Simulation summary

* In₃PAs₂ (space group C222₁), (110) surface, t_film = 17.1 Å: HSEsol calculated VBM–CBM gap 1.40 eV [experimental value: bulk In3PAs2 (alloy, F-43m): band gap 0.7 eV (0 K, transmission edge and photoluminescence)]
* ordered TiGe₀.₅Si₁.₅ (space group C2), (100) surface, t_film = 6.3 Å: PBE E_vac − EF 4.03 eV
* B1 RbH: PBEsol mean atomic volume 26.0 Å3/atom [experimental value: volume 27.50 Å³/atom (diffraction)]
* AlGaNAs (space group P3m1): LDA formation energy -0.56 eV atom⁻¹
* InGaO3 (space group R-3), neutral H interstitial, 40-atom cell, from the pure elements: PET-OMat-S+D3(BJ) (machine-learned potential) defect formation energy 0.53 eV
* B₆P (space group R3̄m), neutral oxygen interstitial, 28-atom host supercell, P-rich regime: PBEsol (remark: doubtful: it includes the strain energy of another functional's geometry) defect formation energy -0.95 eV
* ordered Hf₀.₅Ti₀.₅SeTe (space group P2/m), bromine-on-selenium substitution, sublattice concentration 1/8: PBE+D3(BJ) length of lattice vector a 6.395 Å, lattice constant b 3.670 Å, lattice parameter c 6.435 Å, mean dopant-site bond length (CN = 3) 2.762 Å, ΔV/V (per-atom volumes) 1.452 %
* CuZnSe2 (space group R3m), (11-20) surface, 5.9 Å film: r2SCAN+D3(BJ) E_vac − EF 5.85 eV
* InAlS3 (space group Cm), sheet, 3 layers: HSE06@PBE (remark: doubtful) CBM depth below vacuum 5.28 eV
* gadolinium europium oxide GdEuO₂ (space group R3m), (112̄0) surface, t_film = 7.7 Å: PBE ionisation energy 2.56 eV
* L11 CoPt (space group R-3m), (11-20) surface, 8.0 Å film: LDA net spin moment 1.10 μB per atom
* WSiC₂ (space group R3m), (112̄0) surface, t_film = 6.2 Å: PBE ionisation energy 4.68 eV